Simulation summary

| compound | symmetry | case | theory | atomic volume [Å^3/atom] | measured |
|---|---|---|---|---|---|
| GaInN$_2$ | P3m1 | -1% uniaxial deformation along [11$\bar{2}$0] | PBEsol | 13.3 | - |
| InN$_6$Sc$_4$Y | Amm2 | - | MACE-MPA-0 (machine-learned potential) | 14.3 | - |
| Al$_5$As$_4$Sb | R3m | +0.8% uniaxial deformation along [0001] | PBEsol | 24.2 | - |
| As$_3$Ga$_4$In$_4$P$_5$ | P1 | - | PBE | 24.6 | - |
| 2H-Ge | - | - | PW91 | 24.1 | Ge (Fd-3m): volume 22.63 Å³/atom (298 K, diffraction) |
| Ge$_3$IrLa | I4mm | - | PBEsol | 19.6 | - |
| CaO$_4$Sn$_2$Zn | I4mm | - | PBE+D3(BJ) | 17.6 | - |
| NiO$_3$Zn$_2$ | P$\bar{3}$m1 | - | r2SCAN | 9.5 | - |